HISS predicts that a thin (001)-oriented layer of NiCoFe (approximately 11 Å thick, indexed in the ordered unit cell, with Al on the outermost Fe sites) has a largest spin moment on one atom of 3.253 μB.
mBEEF predicts that N-site O (ON) (next to 1 C) in manganese dicyanamide (P42/mnm, no. 136) (site fraction 1/24) (remark: not the ground state) has a largest spin moment on one atom of 4.567 μB.
vdW-DF predicts that Ni2GeO4 (Fd-3m) has a largest spin moment on one atom of 1.574 μB. Measurements on it find an ordered moment of 2.2 μB (spinel, for Ni, neutron diffraction).
GGA-PBEsol predicts that the (100) Ru2HoGe2 surface (I4/mmm, no. 139) (thickness t = 4.2 Å) has a largest spin moment on one atom of 3.582 μB.
HSE06 hybrid DFT gives PtCrMo2N (P4/mmm, no. 123) (remark: doubtful) a largest spin moment on one atom of 2.947 μB.
HISS predicts that VHf2S4Te2 (C2/m, no. 12) has a largest spin moment on one atom of 1.843 μB.
r2SCAN+rVV10 predicts that NiLaO6I (P312, no. 149) has a largest spin moment on one atom of 1.678 μB.
r2SCAN+rVV10 gives the neutral H vacancy (VH) in SrH2S2 (P-3m1, no. 164) (calculated in a cell of 45 atoms) (remark: doubtful: differences from other cells or methods may come from unequal k-meshes, smearings or other settings) a largest spin moment on one atom of 0.759 μB.
PBEsol+D3(BJ) predicts that dolerophanite (Cu2SO5) has a largest spin moment on one atom of 0.002 μB. Measurements on it find an ordered moment of 0.86 μB (monoclinic dolerophanite, for Cu, 1.5 K, neutron powder diffraction).
GGA-PBEsol predicts that PbNiK2N6O12 (Fm-3, no. 202) has a largest spin moment on one atom of 1.354 μB.
HSE06 hybrid DFT predicts that a thin (110)-oriented layer of Ti3Te4 (~7 Å thick, outermost Te replaced by S) has a largest spin moment on one atom of 1.113 μB.
PBEsol+SOC gives the (0001) CoMgO3 surface (R-3, no. 148) (thickness t = 9.0 Å) a largest spin moment on one atom of 0.681 μB and a largest orbital moment on one atom, in size of 0.054 μB.
HSE12s gives the (010) surface of Ca2CrSbO6 (P21/c) (8.3 Å film) a largest spin moment on one atom of 1.883 μB.
HSE06 hybrid DFT predicts that a (010) film of SrNiF4 (about 7 Å thick (on the ordered crystal's own axes), with Cl for the outermost F) has a largest spin moment on one atom of 1.759 μB.
r2SCAN meta-GGA predicts that Co-site Ni (NiCo) in a sheet of CoAuF6 (site fraction 1/4) has a largest spin moment on one atom of 3.005 μB.
mBJ predicts that Ag at the Be position in tetragonal BeHgS<sub>2</sub> (beryllium mercury sulfide) (I-42d) (1 in 8) has a largest spin moment on one atom of 0.195 μB.
HISS gives the (100) MnNaRb2F6 surface (I4/mmm, no. 139) (thickness t = 11.7 Å) a largest spin moment on one atom of 3.482 μB.
r2SCAN meta-GGA gives BiMnCsCl6 (P312, no. 149) a largest spin moment on one atom of 4.578 μB.
r2SCAN meta-GGA gives copper pyroarsenate (C2/c, no. 15) (remark: not the ground state) a largest spin moment on one atom of 0.729 μB.
TM gives a sheet of NbMoS3Se (Cm) (1 layer) a largest spin moment on one atom of 0.000 μB.
r2SCAN meta-GGA gives Nd2CN2O2 (P-3m1, no. 164) a largest spin moment on one atom of 2.680 μB.
HSE06 hybrid DFT predicts that the (001) VK2Br6 surface (C2/m, no. 12) (thickness t = 11.8 Å) has a largest spin moment on one atom of 1.062 μB.
TASK gives wolframite-type nickel molybdate a largest spin moment on one atom of 1.667 μB. In the lab, NiMoO4 (C2/m) shows an ordered moment of 1.45 μB (for Ni, 1.5 K, neutron powder diffraction).
r2SCAN meta-GGA gives the (100) orthorhombic FeLuO3 surface (Pnma, no. 62) (thickness t = 5.5 Å) (remark: doubtful: the result may have an error that comes from the set-up or the analysis) a largest spin moment on one atom of 3.869 μB.